[PBE] ErCoAuB2 (space group I-4m2), with the lattice vectors of ErCoCuB2: net magnetic moment μ = 0.50 μ_B/atom
[r²SCAN+SOC] NaCl-type ScBi (remark: without LO-TO splitting): maximum zone-center phonon frequency (no LO-TO splitting) = 188 cm^-1
[HSE06] Ga2S3 (space group R-3c), ε_biax = +1.2% in the (0001) plane: calculated band gap Eg = 1.16 eV [expt.: unstrained Ga2S3 (Cc): band gap = 2.8 eV]
[LDA] TiTaW2 (space group Pmmm): heat of formation = -0.04 eV/atom
[r2SCAN] SnGeBi4Te8, freestanding sheet: hole conductivity effective mass (directional harmonic mean) = 0.606 m0
[MACE-MPA-0 (machine-learned potential)] Mg2PbZnTe4 (space group R3m): mean atomic volume = 36.3 Å³/atom
[PET-OMAD-S+D3(BJ) (machine-learned potential)] InAl5P6 (space group P3m1): bulk elastic modulus = 84 GPa
[LDA] SnGeSe2 (space group R-3m), +2.4% biaxial strain in the (0001) plane: calculated band gap Eg = 0.00 eV
[r2SCAN] MnCoAs2O7 (space group C2): largest on-site spin moment = 4.570 Bohr magnetons
[r2SCAN] AuCu3-type LaPb3: unit-cell parameter a = 4.949 Å, mass per unit volume = 10.42 g/cm³, ⟨dNN⟩ = 3.499 Å, minimum first-shell coordination distance d_min of La = 3.499 Å, maximum first-shell bond length around lanthanum = 3.499 Å [expt.: a = 4.905 Å]
[PBEsol] LaCo2B2 (space group I4/mmm), +0.8% biaxial strain in the (001) plane: mean atomic volume = 12.9 Å³/atom
[PBE+D3(BJ)] Ga2TeSe (space group P-6m2), biaxially strained by +2.4% in the (0001) plane, cell otherwise fixed: softest optical mode frequency at q = 0 (negative if unstable) = 17.41 cm^-1
[PET-OMat-S (machine-learned potential)] MgHgSeTe (space group Pmm2): bulk elastic modulus = 38 GPa
[PBEsol] Sn2Sb2O7 (space group P21/c): heat of formation = -1.28 eV/atom
[PBE] AgBiCl4, freestanding sheet, with the lattice vectors of NaBiCl4 (remark: doubtful): electron band mass = 0.58 m0
[LDA] Na3LiS4 (space group P-3m1), ε_biax = +2.4% in the (0001) plane: electron band mass = 0.90 m0